Calculated properties

1. TaMoN [No. 129], substitutional antimony impurity at the molybdenum site (Sb_Mo), Sb doping level: 12.5%: r²SCAN lattice constant a 3.063 Å, lattice constant c 8.021 Å, mean distance from the doped site to its nearest neighbour 2.615 Å, change in volume per atom 1.710 %
2. zinc-blende GaP [F-43m], Ca substituting for Ga, 1 in 16: r²SCAN lattice constant a 5.507 Å, mean distance from the doped site to its 4 nearest neighbours 2.686 Å, change in volume per atom 3.119 %
3. CaPdIn5 [No. 123], substitutional magnesium impurity at the indium site (Mg_In) (11-fold site), sublattice concentration 1/20: r²SCAN lattice constant a 4.698 Å, lattice constant c 7.491 Å, mean distance from the doped site to its 11 nearest neighbours 3.154 Å, change in volume per atom -0.695 %
4. PtPd9Sn2 [No. 123], substitutional lead impurity at the tin site (Pb_Sn), sublattice concentration 1/8: r²SCAN lattice constant a 4.007 Å, lattice constant c 11.75 Å, mean distance from the doped site to its 12 nearest neighbours 2.851 Å, change in volume per atom 0.441 %
5. In6GaAs3Sb4 [P1]: r²SCAN lattice constant a 4.454 Å, lattice constant b 9.969 Å, lattice constant c 10.91 Å
6. high-temperature tetragonal NbPO5: r²SCAN lattice constant a 6.428 Å, lattice constant c 4.090 Å
7. CuAl2-type Cr2B, substitutional cobalt impurity at the chromium site (Co_Cr), sublattice concentration 1/16: r²SCAN lattice constant a 5.103 Å, lattice constant c 4.225 Å, mean distance from the doped site to its 15 nearest neighbours 2.497 Å, change in volume per atom -0.674 %
8. La2Ir4InGa3 [No. 115], substitutional thallium impurity at the indium site (Tl_In), sublattice concentration 1/4: r²SCAN lattice constant a 4.334 Å, lattice constant c 10.49 Å, mean distance from the doped site to its 4 nearest neighbours 2.675 Å, change in volume per atom 0.271 %
9. YNiZn4 [No. 187], substitutional lithium impurity at the zinc site (Li_Zn) (6-fold site), sublattice concentration 1/24: r²SCAN lattice constant a 5.123 Å, lattice constant c 4.154 Å, mean distance from the doped site to its 6 nearest neighbours 2.552 Å, change in volume per atom -0.070 %
10. full-Heusler MnFe2Si: GGA-PBEsol lattice constant a 5.520 Å; vs measured: a = 5.685 Å (polycrystal, 295 K, X-ray diffraction)
11. Y4AsSe3 [Pm-3m]: GGA-PBEsol lattice constant a 5.702 Å
12. SrLa2InN [No. 10], substitutional aluminum impurity at the indium site (Al_In), sublattice concentration 1/6: r²SCAN lattice constant a 5.131 Å, lattice constant b 5.130 Å, lattice constant c 5.245 Å, mean distance from the doped site to its 12 nearest neighbours 3.641 Å, change in volume per atom -0.367 %
13. GaAl2N3 [C2/m], O substituting for N (site 1 of 4), 1 in 18: r²SCAN lattice constant a 12.72 Å, lattice constant b 2.910 Å, lattice constant c 5.843 Å, mean distance from the doped site to its 6 nearest neighbours 2.129 Å, change in volume per atom 1.677 %
14. Ti3GeO8 [P2]: r²SCAN lattice constant a 4.501 Å, lattice constant b 5.449 Å, lattice constant c 4.866 Å
15. W [Im-3m], Ce substituting for W, 1 in 32: r²SCAN lattice constant a 3.181 Å, mean distance from the doped site to its 8 nearest neighbours 2.777 Å, change in volume per atom 1.203 %
16. WMoIr3Co3 [No. 187], substitutional manganese impurity at the cobalt site (Mn_Co), sublattice concentration 1/9: r²SCAN lattice constant a 5.378 Å, lattice constant c 4.278 Å, mean distance from the doped site to its 12 nearest neighbours 2.689 Å, change in volume per atom 0.821 %